First-principles data

crystal & space group & theory & V/N [Å³/atom] & measured \\
\hline
cubic CsPbCl3 & Pm-3m & r2SCAN+D4 & 36.1 & volume = 35.22 Å³/atom (diffraction) \\
cubic BaZrO3 & - & GGA-PBEsol & 14.6 & volume = 14.73 Å³/atom (diffraction) \\